Al2YbGe2 (space group No. 164), Al_i^0 center, supercell size: 30 atoms / HSE12s (remark: doubtful) / average DOS within approximately ±0.4 eV of the Fermi level: 0.154 states/eV per atom
NbTiS2Se2 (space group C2/m) / rMS-RPBEl / average DOS within approximately ±0.4 eV of the Fermi level: 0.438 states/eV per atom
Fe2CrV (space group No. 216) / MN15-L (remark: doubtful) / average DOS within approximately ±0.4 eV of the Fermi level: 1.045 states/eV per atom / spin polarization P close to the Fermi level: -9.67 % / max. atomic spin moment m_s: 2.792 μ_B
Au4GeBi2 (space group No. 11), Ge_i^0 center, supercell size: 28 atoms / HISS / average DOS within approximately ±0.4 eV of the Fermi level: 0.304 states/eV per atom
TiHf2Se4Te2, v_Te^0 center (next to 1 Hf and 2 Ti) in a sheet, supercell size: 27 atoms / optB88-vdW / average DOS within approximately ±0.4 eV of the Fermi level: 0.423 states/eV per atom
ordered Sn0.25Ge0.75 (space group No. 63), v_Sn^0 center, supercell size: 32 atoms / SG4 / average DOS within approximately ±0.4 eV of the Fermi level: 0.180 states/eV per atom
SnMn3 (space group No. 194) / TM / average DOS within approximately ±0.4 eV of the Fermi level: 0.881 states/eV per atom / spin polarization P close to the Fermi level: 11.19 % / max. atomic spin moment m_s: 1.700 μ_B; vs observed: ordered moment 3 μB (for Mn, by neutron diffraction)
GeSi3C3Sn (space group No. 6), v_Ge^0 center, supercell size: 32 atoms / LDA / average DOS within approximately ±0.4 eV of the Fermi level: 0.112 states/eV per atom
Ga9Zn2Ca3 (space group No. 12), In_Ga center (12-fold site), 1 out of 18 / PBEsol / average DOS within approximately ±0.4 eV of the Fermi level: 0.332 states/eV per atom
Ta3B4 (space group No. 71), O_B center (9-fold site), 1 out of 20 / BEEF-vdW / average DOS within approximately ±0.4 eV of the Fermi level: 0.269 states/eV per atom
ZrTi3Mn2 (space group P4/mmm), Co substituting for Mn, 12.5% Co / r²SCAN+rVV10 / average DOS within approximately ±0.4 eV of the Fermi level: 0.938 states/eV per atom
CuIrO4 (space group No. 109) / LDA / average DOS within approximately ±0.4 eV of the Fermi level: 0.595 states/eV per atom
NiCo4Ir (space group No. 5) / BEEF-vdW / average DOS within approximately ±0.4 eV of the Fermi level: 1.261 states/eV per atom / spin polarization P close to the Fermi level: -36.83 % / max. atomic spin moment m_s: 1.730 μ_B
Ni12Ca2P7 (space group No. 174), Sr_Ca center (15-fold site), 1 out of 4 / HSE06 / average DOS within approximately ±0.4 eV of the Fermi level: 0.391 states/eV per atom
Au3SnTa12 (space group No. 202) / SG4 / average DOS within approximately ±0.4 eV of the Fermi level: 0.948 states/eV per atom / formation energy referenced to the Pm-3n phases of Ta3Sn and Ta3Au: 4.941 meV atom⁻¹
TiMoSi (space group P31m) / HSE06 / average DOS within approximately ±0.4 eV of the Fermi level: 0.562 states/eV per atom